Simulation summary

orthorhombic TlCuMn2Te4 (Imma, No. 74) | r2SCAN+rVV10 | net magnetization 1.03 μB per atom
tetragonal AuPS4 (P4_2/mcm, No. 132) | r2SCAN meta-GGA | net magnetization 0.00 μB per atom
rhombohedral NaZn2InS4 (R-3m, No. 166) | DD-RSH-CAM with spin-orbit coupling | theoretical Eg^dir − Eg (DD-RSH-CAM) 0.04 eV
monoclinic K3Cu3AuF12 (C2/c, No. 15) | r2SCAN meta-GGA | largest site-resolved magnetic moment 0.73 μB | spontaneous magnetization 0.00 T
orthorhombic Na2Si2O5 (Ccc2, No. 37) | r2SCAN meta-GGA | theoretical density 2.45 g/cc | energy relative to competing phases 17 meV per atom | cohesive energy 5.57 eV per atom; vs measured: Na2Si2O5 (amorphous): density 2.486 g/cm³
orthorhombic ScGa2 (Cmmm, No. 65) | r2SCAN meta-GGA | shear modulus G 60 GPa | elastic modulus (E) 144 GPa
orthorhombic MnO (Pbca, No. 61) | HSE06 hybrid DFT | Eg (HSE06) 1.99 eV; vs measured: MnO (Fm-3m): band gap 4.1 eV (powder, O K-edge x-ray emission and absorption)
orthorhombic CsGdZnSe3 (Cmcm, No. 63) | DFT (PBE) | theoretical density 5.15 g/cc | energy relative to competing phases -35 meV per atom | cohesive energy 3.66 eV per atom; vs measured: density 5.439 g/cm³ (orthorhombic, 153 K, X-ray density)
CaAlSiN3 (Cc) | PBEsol, Reuss's bound at 300 K | BR (300 K, PBEsol) 169 GPa
monoclinic Hf2Ni7 (C2/m, No. 12) | DFT (PBE) | shear modulus G 79 GPa | elastic modulus (E) 208 GPa
AgInTe2 chalcopyrite | HSEsol | theoretical lowest direct bandgap 0.96 eV | theoretical band-gap energy (incl. SOC) 0.72 eV | theoretical density 6.04 g/cc | energy relative to competing phases -52 meV per atom; vs measured: smallest direct gap 1.12 eV (300 K, absorption), band gap 0.95 eV (photoconductivity), density 6.12 g/cm³ (chalcopyrite, X-ray)
rhombohedral Co4Si3P (R3, No. 146) | r2SCAN meta-GGA | atomic volume 10.5 A^3/atom
chalcopyrite GaSb0.5As0.5 | r2SCANh | theoretical lowest direct bandgap 1.11 eV | theoretical density 5.48 g/cc; vs measured: GaSb0.5As0.5 (alloy, F-43m): band gap 0.81 eV
rhombohedral Ba2BiF (R-3m, No. 166) | r2SCAN meta-GGA | theoretical density 6.13 g/cc | energy relative to competing phases 296 meV per atom | cohesive energy 3.84 eV per atom
Tl2Ca(CO3)2 (R-3m) | optB86b-vdW | theoretical density 5.79 g/cc | energy relative to competing phases -5 meV per atom
MgCl2 (Cmce) | vdW-DF-cx | net magnetization 0.00 μB per atom